Simulation summary

Formula, Symmetry, Case, experimental value, Method, Remark, Result
strontium magnesium niobate (Sr3MgNb2O9), P-3m1, "ε_[11-20] = +1%, uniaxial", -, HSE, doubtful: it includes the strain energy of another functional's geometry, energy relative to the unstrained cell 2.507 meV/atom
Li18Sn5Si3, P3m1, -, -, PET-OMat-S (machine-learned potential), -, shear modulus (Hill average) 21.34 GPa; Young's modulus (Hill average) 52.47 GPa; elastic constant C11 61.46 GPa; elastic constant C12 27.17 GPa; elastic constant C13 3.88 GPa; elastic constant C33 98.69 GPa
hcp niobium metal, -, -, -, r²SCAN, -, density of states within about 0.2 eV of the Fermi level 1.303 states/eV per atom; mean Fermi velocity 4.840 10⁵ m/s
zirconium orthogermanate (ZrGeO4), I-4m2, -, "ZrGeO4 (I41/a): highest zone-centre phonon 802 cm⁻¹ (powder, Raman spectroscopy)", GGA-PBE, without LO-TO splitting, top optical phonon 688 cm⁻¹
Ta2MoHg, Fm-3m, at 12 GPa, -, GGA-PBEsol, without LO-TO splitting, top optical phonon 207 cm⁻¹
Al8P3As5, R3m, under biaxial strain of +2% in the (0001) plane, -, GGA-PBEsol, -, volume 23 Å³ per atom
CdZnSnO4, Pmma, -, -, vdW-DF-cx, -, lowest optical phonon at the zone centre (negative if imaginary) -28.15 cm⁻¹
BaCaTi2O6, P4/mmm, "(001) biaxial strain, ε_∥ = +1.5%, ε_⊥ = 0", -, GGA-PBEsol, -, mean distance to the nearest neighbour 2.117 Å; shortest distance from Ti to its first shell of neighbours 1.892 Å; longest distance from Ti to its first shell of neighbours 2.016 Å